Simulation summary

Within DFT (LDA), orthorhombic ordered Mg0.25Cd0.75Se0.5Te0.5 (space group No. 65) is found to have a volume per atom of 24 Å^3/atom.
orthorhombic Al5NbTi6 (space group No. 65) (+1.6% (010) biaxial strain) was studied in DFT-PBEsol, where its volume per atom equals 16 Å^3/atom.
Measurements on unstrained CaC2 (P-1) find a volume of 16.32 Å³/atom (diffraction). CaC2 (space group I4/mmm) (-2.4% biaxial strain in the (110) plane) was studied in DFT-PBEsol, where its volume per atom equals 15 Å^3/atom.
Within PET-OMat-S+D3(BJ) (machine-learned potential), orthorhombic ordered Mo0.25W0.75S2 (space group No. 44) (-1% uniaxial deformation along [100]) is found to have a volume per atom of 17 Å^3/atom.
cubic Nb6PdPt (space group No. 200) was studied in revTPSS, where its volume per atom equals 17 Å^3/atom.
orthorhombic La2N3OTa (space group No. 71) was studied in HISS, where its volume per atom equals 15 Å^3/atom.
rhombohedral GaMnRu2 (space group No. 166) (-0.75% (10-10) biaxial strain) was studied in PET-OMat-S (machine-learned potential), where its volume per atom equals 13 Å^3/atom.
Ga2SeTe2 (space group R-3m) was studied in r²SCAN+rVV10 (remark: doubtful: it relaxed to a cell whose proportions differ from the given one's by over 8%), where its volume per atom equals 26 Å^3/atom.
monoclinic CoPd2PtSi4 (space group No. 6) was studied in DFT-PBEsol, where its volume per atom equals 14 Å^3/atom.
When unstrained Ni3Sn (P63/mmc) is measured, the volume is 12.89 Å³/atom (diffraction). Within PET-MAD-S 1.6 (machine-learned potential), Ni3Sn (space group P63/mmc) (+3% uniaxial strain along [11-20]) is found to have a volume per atom of 13 Å^3/atom.
Within DFT-HSE06, Mg2HfGeO6 (space group R3) (R3 order with 54% unlike pairs) is found to have a volume per atom of 10 Å^3/atom.
monoclinic Al4In2PSb5 (space group No. 8) (-2.4% (001) biaxial strain) was studied in MACE-MPA-0 (machine-learned potential), where its volume per atom equals 29 Å^3/atom.
Within PET-OMAD-S (machine-learned potential), orthorhombic BiGeSe2Y4 (space group No. 74) (Imma site ordering, fraction of unlike pairs = 62%) is found to have a volume per atom of 26 Å^3/atom.
In the lab, Li2Nb2O7Sr (I4/mmm) shows a volume of 11.76 Å³/atom (diffraction). Within DFT-r2SCAN, Ruddlesden–Popper Li2Nb2O7Sr (space group No. 139) is found to have a volume per atom of 12 Å^3/atom.
Within MACE-MPA-0 (machine-learned potential), hexagonal MnNiSi (space group No. 194) (at 1.5 GPa) is found to have a volume per atom of 11 Å^3/atom.
orthorhombic Co2LiZr2 (space group No. 71) (-1% uniaxial deformation along [010]) was studied in DFT-r2SCAN, where its volume per atom equals 16 Å^3/atom.
Within PET-MAD-S 1.6 (machine-learned potential), Na2PtF6 (space group P-3m1) is found to have a volume per atom of 12 Å^3/atom.
Co4ZnGaN2 (space group P-6m2) was studied in DFT-HSE06, where its volume per atom equals 10 Å^3/atom.
Within DFT-PBEsol, monoclinic ordered KAu2As0.5P0.5 (space group No. 5) (C2 atomic arrangement) is found to have a volume per atom of 31 Å^3/atom.
Within DFT-PBEsol, tetragonal Pd5SiTa (space group No. 123) is found to have a volume per atom of 15 Å^3/atom.
tetragonal AsCoFe (space group No. 129) was studied in r²SCAN-L, where its volume per atom equals 13 Å^3/atom.
hexagonal CaInSn (space group No. 194) (at 1 GPa) was studied in DFT-HSE06, where its volume per atom equals 26 Å^3/atom.
Within DFT-r2SCAN, monoclinic ordered CoSi0.5Ge0.5 (space group No. 8) is found to have a volume per atom of 12 Å^3/atom.
Within DFT-PBEsol, Sc2LiGa2 (space group P4/mbm) is found to have a volume per atom of 19 Å^3/atom.
Within PET-MAD-S 1.6 (machine-learned potential), orthorhombic Pd3S (space group No. 63) is found to have a volume per atom of 16 Å^3/atom.
Within MACE-MPA-0 (machine-learned potential), tetragonal Fe3RuTi4 (space group No. 139) (at 4 GPa) is found to have a volume per atom of 13 Å^3/atom.
monoclinic SeTe2Zr3 (space group No. 12) was studied in r²SCAN+D3(BJ), where its volume per atom equals 24 Å^3/atom.
Within rigid-ion Morse (force field), orthorhombic ordered Sn0.75Ge0.25O2 (space group No. 47) (+0.5% (010) biaxial strain) is found to have a volume per atom of 11 Å^3/atom.
cubic Ba4Pt (space group No. 221) (+0.75% (001) biaxial strain) was studied in DFT-PBEsol, where its volume per atom equals 49 Å^3/atom.
Within DFT-r2SCAN, triclinic CdCu2S3SeSi (space group No. 1) is found to have a volume per atom of 20 Å^3/atom.
Within MACE-MPA-0 (machine-learned potential), tetragonal InSc2 (space group No. 139) is found to have a volume per atom of 24 Å^3/atom.
monoclinic N6Zn (space group No. 5) (at 4 GPa) was studied in DFT-r2SCAN, where its volume per atom equals 12 Å^3/atom.